DFT results

Compound  Space group  Method  Result  experiment
ordered K$_{2.5}$Na$_{0.5}$S$_{2}$O$_{6}$Cl  P4/mnc  r²SCAN  volume 17.4 Å³/atom  volume 17.61 Å³/atom (diffraction)
AgAlMg$_{2}$Te$_{4}$  I$\bar{4}$2m  r²SCAN+rVV10  isochoric specific heat at 298 K 0.270 J/(g K)  -
Sr2MgP2  Cmc21  r²SCAN+rVV10  nearest neighbours (Mg–P) 2.57 Å; nearest neighbours (Sr–P) 2.97 Å  -
AsPSiZn  I2$_{1}$2$_{1}$2$_{1}$  r²SCAN  largest longitudinal e 0.08 C/m²; largest longitudinal d 0.6 pC/N; largest shear d 1.8 pC/N; size of hydrostatic d 0.0 pC/N; largest longitudinal g 5.4 mV m/N; largest thickness coupling k2 0.0 %  -